First-principles data

Within r2SCAN, orthorhombic Pt3Au [Cmmm] is found to have a unit cell dimension a of 5.632 angstrom, a b of 8.034 angstrom, a unit-cell edge length c of 2.791 angstrom, a ρ of 20.57 g/cc and an average nearest-neighbour interatomic distance of 2.791 angstrom.
CdHg2ZnTeS3 [Amm2] was studied in r2SCAN, where its unit cell dimension a equals 4.230 angstrom, its b equals 8.366 angstrom, its unit-cell edge length c equals 11.92 angstrom, its ρ equals 6.322 g/cc, its average nearest-neighbour interatomic distance equals 2.485 angstrom and its min. S–1NN distance equals 2.333 angstrom.
When MoF5 (monoclinic, C2/m) is measured, the density is 3.5 g/cm³ (298 K). Within r2SCAN+rVV10, monoclinic MoF5 [C2/c] is found to have a unit cell dimension a of 9.393 angstrom, a b of 4.882 angstrom, a unit-cell edge length c of 7.521 angstrom, a ρ of 4.033 g/cc, an average nearest-neighbour interatomic distance of 1.867 angstrom and an interaxial angle β in the conventional cell of 114.2 °.
Within r2SCAN, tetragonal Mg4SSe2Te [P-4m2] is found to have a unit cell dimension a of 4.269 angstrom, a unit-cell edge length c of 11.85 angstrom, a ρ of 3.188 g/cc, an average nearest-neighbour interatomic distance of 2.569 angstrom, a min. Se–1NN distance of 2.579 angstrom and a longest Se bond length in the first coordination shell of 2.588 angstrom.
Mg2OS [Pmmn] (+1.6% biaxial strain in the (001) plane) was studied in r2SCAN, where its unit cell dimension a equals 3.575 angstrom, its b equals 4.050 angstrom, its unit-cell edge length c equals 7.779 angstrom, its ρ equals 2.850 g/cc, its average nearest-neighbour interatomic distance equals 2.150 angstrom and its min. S–1NN distance equals 2.519 angstrom.
Within r2SCAN, trigonal Ru2Ni [P-3m1] (biaxially strained by +2.4% in the (0001) plane) is found to have a unit cell dimension a of 2.706 angstrom, a unit-cell edge length c of 6.242 angstrom, a ρ of 10.95 g/cc, an average nearest-neighbour interatomic distance of 2.599 angstrom, a min. Ru–1NN distance of 2.597 angstrom and a longest Ru bond length in the first coordination shell of 2.706 angstrom.
orthorhombic ZrPtGa2 [Cmcm] was studied in r2SCAN, where its unit cell dimension a equals 4.244 angstrom, its b equals 9.875 angstrom, its unit-cell edge length c equals 6.413 angstrom, its ρ equals 10.52 g/cc, its average nearest-neighbour interatomic distance equals 2.612 angstrom and its Zr–neighbour distance averaged over the 17 closest atoms equals 3.153 angstrom.
Within PBEsol, monoclinic Y5N [C2/m] is found to have a unit cell dimension a of 6.018 angstrom, a b of 3.474 angstrom, a unit-cell edge length c of 14.81 angstrom, a ρ of 4.963 g/cc, an average nearest-neighbour interatomic distance of 2.939 angstrom and a N–neighbour distance averaged over the 6 closest atoms of 2.403 angstrom.
monoclinic Al2P [C2/m] was studied in PBEsol, where its unit cell dimension a equals 5.535 angstrom, its b equals 3.191 angstrom, its unit-cell edge length c equals 11.21 angstrom, its ρ equals 2.849 g/cc, its average nearest-neighbour interatomic distance equals 2.553 angstrom and its Al–neighbour distance averaged over the 6 closest atoms equals 2.719 angstrom.
NdInOSe2 [P4/nmm] (at 4.5 GPa) was studied in PBEsol, where its unit cell dimension a equals 3.929 angstrom, its unit-cell edge length c equals 12.81 angstrom, its ρ equals 7.273 g/cc, its average nearest-neighbour interatomic distance equals 2.468 angstrom, its min. O–1NN distance equals 2.290 angstrom and its longest O bond length in the first coordination shell equals 2.290 angstrom.
Within r2SCAN, GaAlN2 [P-4m2] (+1.6% biaxial strain in the (001) plane) is found to have a unit cell dimension a of 3.190 angstrom, a unit-cell edge length c of 8.695 angstrom, a ρ of 4.681 g/cc, an average nearest-neighbour interatomic distance of 1.922 angstrom, a min. Ga–1NN distance of 1.953 angstrom and a longest Ga bond length in the first coordination shell of 1.959 angstrom.
orthorhombic LiFeF4 [Cmmm] (uniaxially strained by +1.6% along [100]) was studied in HSE06, where its unit cell dimension a equals 6.498 angstrom, its b equals 6.758 angstrom, its unit-cell edge length c equals 3.057 angstrom, its ρ equals 3.434 g/cc, its average nearest-neighbour interatomic distance equals 1.944 angstrom and its min. Fe–1NN distance equals 1.883 angstrom.
Measurements on InS (Pnnm) find a = 4.443, b = 10.642, c = 3.94 Å (diffraction, on the paper's own axes). Measurements on unstrained InS (orthorhombic, Pnnm) find a density of 5.2 g/cm³ (298 K). InS [Pnnm] (-3.6% biaxial strain in the (100) plane) was studied in r2SCAN, where its unit cell dimension a equals 5.068 angstrom, its b equals 10.27 angstrom, its unit-cell edge length c equals 3.819 angstrom, its ρ equals 4.909 g/cc, its average nearest-neighbour interatomic distance equals 2.508 angstrom and its min. S–1NN distance equals 2.508 angstrom.
trigonal SnPt2S4Se2 [P3m1] (uniaxially strained by -1.5% along [1-100]) was studied in r2SCAN+D3(BJ), where its unit cell dimension a equals 3.600 angstrom, its unit-cell edge length c equals 16.58 angstrom, its ρ equals 7.030 g/cc, its average nearest-neighbour interatomic distance equals 2.469 angstrom, its min. Se–1NN distance equals 2.473 angstrom and its longest Se bond length in the first coordination shell equals 2.658 angstrom.
When PtS2 (CdI2 type, P-3m1) at ambient pressure is measured, a = 3.544, c = 5.029 Å. When PtS2 (hexagonal, P-3m1) at ambient pressure is measured, the density is 7.66 g/cm³ (powder). 1T-PtS2 (at 6 gigapascals) was studied in r2SCAN+D3(BJ), where its unit cell dimension a equals 3.544 angstrom, its unit-cell edge length c equals 4.494 angstrom, its ρ equals 8.806 g/cc, its average nearest-neighbour interatomic distance equals 2.372 angstrom, its min. S–1NN distance equals 2.372 angstrom and its longest S bond length in the first coordination shell equals 2.372 angstrom.
tetragonal Ga2SbS4 [I4/m] (biaxially strained by +1.6% in the (001) plane) was studied in r2SCAN, where its unit cell dimension a equals 7.530 angstrom, its unit-cell edge length c equals 6.078 angstrom, its ρ equals 3.753 g/cc, its average nearest-neighbour interatomic distance equals 2.365 angstrom, its min. S–1NN distance equals 2.297 angstrom and its longest S bond length in the first coordination shell equals 2.297 angstrom.
Measurements on Ag2CdSnSe4 (orthorhombic, Cmc21) find a density of 5.821 g/cm³ (calculated from X-ray lattice parameters). Within r2SCAN, Ag2CdSnSe4 [I-42m] is found to have a unit cell dimension a of 6.009 angstrom, a unit-cell edge length c of 12.42 angstrom, a ρ of 5.647 g/cc and an average nearest-neighbour interatomic distance of 2.598 angstrom.
In3AlSb3As [Cm] was studied in r2SCAN, where its unit cell dimension a equals 8.961 angstrom, its b equals 8.980 angstrom, its unit-cell edge length c equals 7.737 angstrom, its ρ equals 5.293 g/cc, its average nearest-neighbour interatomic distance equals 2.629 angstrom and its interaxial angle β in the conventional cell equals 125.1 °.
trigonal ZnNbF6 [P312] (at 5 gigapascals) was studied in r2SCAN, where its unit cell dimension a equals 4.793 angstrom, its unit-cell edge length c equals 4.754 angstrom, its ρ equals 4.780 g/cc, its average nearest-neighbour interatomic distance equals 1.976 angstrom, its min. Nb–1NN distance equals 1.973 angstrom and its longest Nb bond length in the first coordination shell equals 1.973 angstrom.
When MnPt (P4/mmm) is measured, a = 2.726, c = 3.712 Å (diffraction). Within r2SCAN, CuAu-I-type MnPt is found to have a unit cell dimension a of 2.840 angstrom, a unit-cell edge length c of 3.661 angstrom, a ρ of 14.06 g/cc and an average nearest-neighbour interatomic distance of 2.717 angstrom.
triclinic SnHfSiGeO7 [P1] (uniaxially strained by -1.2% along [001]) was studied in r2SCAN, where its unit cell dimension a equals 4.772 angstrom, its b equals 5.593 angstrom, its unit-cell edge length c equals 5.561 angstrom, its ρ equals 5.908 g/cc, its average nearest-neighbour interatomic distance equals 1.765 angstrom and its min. O–1NN distance equals 1.629 angstrom.
In the lab, Ru (hcp, P63/mmc) shows a density of 12.1 g/cm³ (298 K). rhombohedral Ru [R-3m] was studied in r2SCAN, where its unit cell dimension a equals 2.699 angstrom, its unit-cell edge length c equals 19.30 angstrom, its ρ equals 12.40 g/cc and its average nearest-neighbour interatomic distance equals 2.625 angstrom.
CsRbH2 [R3m] was studied in r2SCAN, where its unit cell dimension a equals 4.260 angstrom, its unit-cell edge length c equals 22.34 angstrom, its ρ equals 3.127 g/cc and its average nearest-neighbour interatomic distance equals 3.046 angstrom.
GaAlS2Se [Cm] was studied in r2SCAN, where its unit cell dimension a equals 12.43 angstrom, its b equals 3.752 angstrom, its unit-cell edge length c equals 5.478 angstrom, its ρ equals 3.442 g/cc, its average nearest-neighbour interatomic distance equals 2.263 angstrom and its interaxial angle β in the conventional cell equals 115.1 °.